Calculated properties

Mo2NbCN2 (space group Pm), -2.4% biaxial strain in the (001) plane; PET-MAD-S 1.6 (machine-learned potential); atomic volume: 10.9 Å³/atom
TaCo4Al (space group P-3m1), spins alternating (11-20) planes; DFT-PBEsol (remark: doubtful: the cell isn't fully relaxed); atomic volume: 11.8 Å³/atom
AgF2Li (space group #166); DFT-PBE; atomic volume: 12.6 Å³/atom
InAlN2 (space group Pna21); PET-MAD-S 1.6+D3(BJ) (machine-learned potential); atomic volume: 12.6 Å³/atom
cubic CsPbBr3 (space group Pm-3m), -2.4% uniaxial strain along [111]; DFT-PBEsol; atomic volume: 40.5 Å³/atom; vs measured: unstrained CsPbBr3 (Pm-3m): volume = 40.45 Å³/atom (diffraction)
TaPbSe2 (space group P-6m2), at 3 GPa; DFT-PBE; atomic volume: 23.9 Å³/atom; vs measured: TaPbSe2 (P-6m2) at ambient pressure: volume = 23.96 Å³/atom (diffraction)
NbMoS4 (space group P-6m2), +1.5% uniaxial strain along [11-20]; rev-vdW-DF2; atomic volume: 18.9 Å³/atom
CdHgTe3Zn (space group #156), -3.6% biaxial strain in the (0001) plane; DFT (r2SCAN); atomic volume: 31.6 Å³/atom
NbO8TiV2 (space group #65); PET-OMat-S (machine-learned potential); atomic volume: 11.1 Å³/atom
FeGe2LaPt (space group #119), +3% biaxial strain in the (001) plane; MACE-MPA-0 (machine-learned potential); atomic volume: 19.3 Å³/atom
cubic O3W, -3% uniaxial strain along [001]; DFT-PBEsol; atomic volume: 13.4 Å³/atom; vs measured: unstrained O3W (P21/c): volume = 13.22 Å³/atom (diffraction)
InN (space group F-43m); GFN1-xTB (tight binding); atomic volume: 17.4 Å³/atom; vs measured: InN (P63mc): volume = 15.39 Å³/atom (diffraction)
HfSe4Zr (space group #119), +3% uniaxial strain along [001]; PET-OMat-S+D3(BJ) (machine-learned potential); atomic volume: 25.9 Å³/atom
HfO9Sr3Ti2 (space group #123), -1.2% uniaxial strain along [001]; SevenNet-0 (machine-learned potential); atomic volume: 12.9 Å³/atom
rutile F2Mg (space group #136), -1.2% biaxial strain in the (001) plane; DFT-PBEsol; atomic volume: 10.8 Å³/atom; vs measured: unstrained F2Mg (P42/mnm): volume = 10.87 Å³/atom (diffraction)
PTa (space group #189); DFT-PBEsol; atomic volume: 17.5 Å³/atom
Br2Ni2OS (space group #25), at 3 GPa; DFT (LDA); atomic volume: 16.3 Å³/atom
AlN4Sc3 (space group #47); DFT (r2SCAN); atomic volume: 10.7 Å³/atom
CdCuTe3Zn (space group #44), +0.5% uniaxial strain along [010]; PET-MAD-S 1.6 (machine-learned potential); atomic volume: 29.3 Å³/atom
BeCOSi (space group #6); MACE-MPA-0 (machine-learned potential); atomic volume: 9.4 Å³/atom
hexagonal close-packed Al, +1% biaxial strain in the (0001) plane; DFT (r2SCAN); atomic volume: 16.1 Å³/atom; vs measured: unstrained Al (Fm-3m): volume = 16.60 Å³/atom (diffraction)
O8ScTa2Y (space group #3); MACE-MPA-0 (machine-learned potential); atomic volume: 12.6 Å³/atom
AgHg2N (space group #123); SevenNet-0 (machine-learned potential); atomic volume: 25.3 Å³/atom
AuBiInNi3 (space group #156); DFT-PBEsol; atomic volume: 15.3 Å³/atom
MoW (space group #38), -0.75% uniaxial strain along [010]; EAM (force field); atomic volume: 15.8 Å³/atom
ScAuGe (space group P63mc), at 10 GPa; DFT (r2SCAN); atomic volume: 17.3 Å³/atom; vs measured: ScAuGe (P63mc) at ambient pressure: volume = 18.34 Å³/atom (diffraction)
GeNi (space group #194); DFT (LDA); atomic volume: 13.2 Å³/atom; vs measured: GeNi (Pnma): volume = 13.40 Å³/atom (diffraction)
Ga2GeTe4 (space group #166), at 3 GPa; DFT (LDA); atomic volume: 24.3 Å³/atom
GeSi2Sn (space group #156), -2% biaxial strain in the (0001) plane; DFT-PBE; atomic volume: 24.1 Å³/atom
NaCsTe (space group P4/nmm); DFT-PBE; atomic volume: 45.9 Å³/atom
Ho2MnRu4Ga9 (space group I4/mmm); DFT-PBE; atomic volume: 16.0 Å³/atom
rock-salt CTi, at 12 GPa; DFT (LDA); atomic volume: 9.3 Å³/atom; vs measured: CTi (Fm-3m) at ambient pressure: volume = 10.13 Å³/atom (diffraction)